Computed values

barium zinc oxysulfide (BaZnOS) in P3m1, #156
functional: r2SCAN+rVV10
atomic volume: 21 Å3/atom
expt.: BaZnOS (Cmcm): volume = 19.47 Å³/atom (240 K, diffraction)

HfZr2MoN4 in Pmmm
functional: PBEsol
atomic volume: 11 Å3/atom

Ti3In2Al in P4/mmm, #123
functional: MACE-MPA-0 (machine-learned potential)
atomic volume: 18 Å3/atom

NaSr2AgCl6 in R3
functional: PET-OMAD-S (machine-learned potential)
atomic volume: 27 Å3/atom

Ta3Cr in P4/mmm
functional: BLYP
atomic volume: 17 Å3/atom

WV3S6Te2 in P3m1, #156
functional: rVV10
atomic volume: 20 Å3/atom

Sc2InGaN4 in C2/m, #12
functional: PET-OMat-S (machine-learned potential)
atomic volume: 11 Å3/atom

trigonal barium disilicide in P-3m1, #164, -1.2% uniaxial strain along [0001]
functional: HSE06
atomic volume: 25 Å3/atom
expt.: unstrained BaSi2 (P-3m1): volume = 25.20 Å³/atom (diffraction)